According to DFT-LDA, AlTaO$_4$ (aluminum orthotantalate) in Cmc2$_1$, #36 (remark: doubtful) has a conduction-band effective mass of 2.03 m_0.
At the GGA-PBE level, K$_4$Ni$_7$Si$_2$ in R-3m, #166 shows a mean atomic volume of 19.0 Å^3/atom.
According to rev-vdW-DF2, MoSnS2Te2 in P-6m2 (at 6 GPa) has a mean atomic volume of 21.3 Å^3/atom.
According to GGA-PBEsol, Zn$_2$PI in P-6m2, #187 has a mean atomic volume of 20.4 Å^3/atom.
At the r²SCAN level, NbCl$_2$Br$_2$ in Cm, #8 (at 6 GPa) shows a calculated smallest direct gap of 1.017 eV.
At the GGA-PBEsol level, Sb (elemental antimony) in Pm-3m, #221 (at 1 GPa) shows a mean atomic volume of 28.9 Å^3/atom. Experiment gives Sb (Pm-3m) at ambient pressure a volume of 31.55 Å³/atom (diffraction).
At the GGA-PBE level, HfNbS$_4$ in P-4m2, #115 shows a mean atomic volume of 19.5 Å^3/atom.
At the rev-vdW-DF2 level, SnTe (stannous telluride) in Pnma, #62 shows a crystallographic density D$_x$ of 6.366 g/cm3, a mean nearest-neighbor separation of 2.977 angstrom, a unit-cell parameter a of 12.30 angstrom, a b of 4.492 angstrom, a lattice constant c of 4.652 angstrom and a shortest Sn–X distance (X any atom) of 2.977 angstrom. Experiment gives SnTe (cubic, Fm-3m) a density of 6.5 g/cm³ (298 K).
According to PET-OMat-S (machine-learned potential), CrWMoC2 in R3m has a mean atomic volume of 11.0 Å^3/atom.
At the SevenNet-0 (machine-learned potential) level, α-gallium sesquioxide shows an energy per atom referenced to the C2/m structure of 33.86 meV/atom.
According to LAK, LiF in Pm-3m (at 6 GPa) has a calculated smallest direct gap of 10.41 eV. Experiment gives LiF (Fm-3m) at ambient pressure a band gap of 13.6 eV (direct, at zone centre).
According to GGA-PBEsol, Ba$_3$ZrTi$_2$O$_9$ in P4/mmm, #123 has a calculated smallest direct gap of 1.948 eV.
According to PBE0, Au2GeS4Zn in I-42m (at 6 gigapascals) has a calculated band gap of 1.52 eV.
According to GGA-PBEsol, Pt5TlSi in P4/mmm (+0.75% biaxial strain in the (001) plane) has a mean atomic volume of 16.1 Å^3/atom.
According to GGA-PBEsol, Bi$_2$RuFeO$_6$ in R3, #146 (-0.8% uniaxial strain along [0001]) (remark: doubtful) has a strain energy E$_s$ of 0.158 meV/atom and a uniaxial tensile stress (negative in compression) of -0.479 GPa.
At the PBE+D3 level, Sn$_2$GeSi in P-4m2, #115 shows a formation energy from the elements of 0.09 eV per atom.
At the PET-OMat-S (machine-learned potential) level, Co4HfZrSi4 in C2/m (remark: without LO-TO splitting) shows a highest-frequency Γ mode without LO–TO splitting of 498 cm^-1.
According to HSE06@PBE, B$_2$NP in R3m, #160 (-0.75% biaxial strain in the (0001) plane) has a calculated band gap of 1.02 eV.
At the GGA-PBE level, GaZn2 in I4/mmm (remark: doubtful: the k-mesh, or the interpolation on it, may be too coarse) shows a density of states within about 0.2 eV of the Fermi energy of 0.263 states/eV per atom.
According to GGA-PBEsol, NiSi (nickel monosilicide) in F-43m, #216 (at 12 GPa) has a density of states within about 0.2 eV of the Fermi energy of 0.436 states/eV per atom and an average v$_F$ of 9.055 10⁵ m/s.
According to DFT-LDA, TaNbCo$_4$ in R-3m, #166 (no spin) has a density of states within about 0.4 eV of the Fermi energy of 1.483 states/eV per atom.
According to HSE06@PBE, Ba$_2$YInSe$_5$ in Cmc2$_1$, #36 (+0.5% biaxial strain in the (001) plane) has a calculated band gap of 1.98 eV. Experimentally, unstrained Ba2YInSe5 (Cmc21) has a band gap of 2.31 eV (powder, diffuse reflectance).
At the PET-OMAD-S (machine-learned potential) level, rock-salt mercury(II) telluride in Fm-3m, #225 shows a G$_{VRH}$ of 16.33 GPa, a Young's modulus (Voigt–Reuss–Hill average) of 44.04 GPa, a c$_{11}$ of 98.80 GPa, a c$_{12}$ of 23.21 GPa, a c$_{44}$ of 8.57 GPa and a Poisson's ratio from the Hill-averaged bulk and shear moduli of 0.348. In the lab, HgTe (F-43m) shows a shear modulus of 14.7 GPa, a Young's modulus of 39.4 GPa (290 K, Hill average from single-crystal stiffnesses) and a Poisson's ratio of 0.35 (290 K, Hill average from single-crystal stiffnesses).
According to GGA-PBE, Al5PAs2Sb2 in Cm has a mean atomic volume of 25.4 Å^3/atom.